DFT results

BaSrNiAsO$_{6}$ (space group I$\bar{4}$m2, No. 119) by PBE+U (remark: doubtful) => N(E) within ~0.4 eV of E$_{F}$ 0.235 states/eV per atom
titanium disulfide (TiS$_{2}$) (space group P$\bar{3}$m1, No. 164), (0001)-plane biaxial strain: +3% by LDA => minimum optical phonon frequency ω$_{min}$ at the Γ point (imaginary modes negative) 151.7 1/cm
antimony trioxide (Sb$_{2}$O$_{3}$) (space group Fdd2, No. 43), with the lattice vectors of Au$_{2}$O$_{3}$ by PBE => average distance from the Sb site to its 4 nearest neighbors 2.173 Å
Al$_{2}$ScN$_{3}$ (space group P3m1, No. 156), with the lattice vectors of Al$_{2}$GaN$_{3}$ by HSE06 => computed energy band gap 4.1 eV
Cd$_{2}$Zn$_{2}$S$_{3}$Se (space group P3m1, No. 156), with the lattice vectors of Mg$_{2}$Zn$_{2}$S$_{3}$Se by PBE (remark: doubtful) => mean clamped-ion dielectric constant 6.313, directionally averaged long-wavelength refractive index 2.513
CaPd5 (space group P6/mmm), on the lattice of SrPd5 by PET-OMAD-S (machine-learned potential) (remark: without LO-TO splitting) => ω$_{max}$(Γ) 253 1/cm
MoFe2Al (space group I4/mmm), +1.5% biaxial strain in the (001) plane by MACE-MPA-0 (machine-learned potential) => average volume per atom 13 Å³/atom
KYCrO3 (space group Imm2) by MACE-MPA-0 (machine-learned potential) (remark: not the ground state; without LO-TO splitting) => ω$_{max}$(Γ) 547 1/cm
hcp iridium (space group P6$_{3}$/mmc, No. 194) by LAK (remark: doubtful) => average v$_{F}$ 5.275 10⁵ m/s
Li2CdPb (space group Fm-3m) by PET-OMat-S (machine-learned potential) => average volume per atom 20 Å³/atom [expt.: volume = 18.71 Å³/atom (diffraction)]
B$_{2}$NSb (space group P$\bar{6}$m2, No. 187), with the lattice vectors of B$_{2}$NAs by mBJ => computed E$_{g}$ (direct) 0.333 eV
thortveitite-type indium disilicate, (100)-plane biaxial strain: -3% by PET-OMat-S (machine-learned potential) => energy relative to the unstrained structure 15.80 meV/atom, mean in-plane stress σ$_{∥}$ (positive = tensile) -6.946 GPa
BaIn$_{2}$ (space group P4/nmm, No. 129), uniaxial strain ε = -4.5% along [110] by PBE+D3 => uniaxial normal stress (compression negative) -2.339 GPa
magnesium zirconate (MgZrO$_{3}$) (space group C2/m, No. 12) by PBE => average volume per atom 13 Å³/atom
WMoSe$_{2}$Te$_{2}$ (space group P3m1, No. 156), (0001)-plane biaxial strain: +3% by rev-vdW-DF2 (remark: doubtful) => energy relative to the unstrained structure 21.33 meV/atom
Ni$_{5}$Ge$_{3}$ (space group C2/c, No. 15) by PBE => average volume per atom 13 Å³/atom
YTiO$_{3}$ (space group R$\bar{3}$c, No. 167) by PBE => average volume per atom 12 Å³/atom [expt.: YTiO3 (Pnma): volume = 11.55 Å³/atom (293 K, diffraction)]
pyrite-type CdS$_{2}$ (space group Pa$\bar{3}$, No. 205), uniaxial strain ε = +1% along [111] by HSE06@PBE => computed energy band gap 2.1 eV
CdZnSSe (space group Pmc2$_{1}$, No. 26), uniaxial strain ε = +2.4% along [010] by r2SCAN => computed energy band gap 1.5 eV [expt.: Cd0.5Zn0.5S0.5Se0.5 (wurtzite, P63mc): band gap = 2.43 eV (film, 300 K, optical transmission)]
GeSc$_{2}$Se$_{2}$Te$_{2}$ (space group I$\bar{4}$m2, No. 119), (001)-plane biaxial strain: +1.6% by PBEsol => strain perpendicular to the (001) plane -0.291 %
fcc copper by GFN1-xTB (tight binding) => speed of sound (longitudinal, polycrystalline) 3.576 km s⁻¹, shear sound speed (polycrystalline) 1.560 km s⁻¹, Θ$_{D}$ (elastic) 217.8 K [expt.: longitudinal speed of sound = 5010 m/s (298 K, rolled), transverse speed of sound = 2.25 km/s (torsion wave in bar), Debye temperature = 315 K (3-layer polytype, calorimetric, fitted where Cm = half of 3R)]
trigonal indium sulfide (space group P$\bar{3}$m1, No. 164), (0001)-plane biaxial strain: -1% by GW (G₀W₀@LDA) => computed energy band gap 1.3 eV [expt.: In2S3 (γ, P-3m1): optical gap = 1.44 eV (300 K, Sb-doped, absorption)]
PtS (space group P42/mmc), +1.5% biaxial strain in the (100) plane by PET-OMAD-S (machine-learned potential) => energy relative to the unstrained structure 6.354 meV/atom, mean in-plane stress σ$_{∥}$ (positive = tensile) 3.579 GPa
rock-salt PbSe (space group Fm-3m) by CHGNet 0.3.0 (machine-learned potential) => K$_{0}$ 34 GPa [expt.: bulk modulus = 47.7 GPa (cubic, from single-crystal elastic constants)]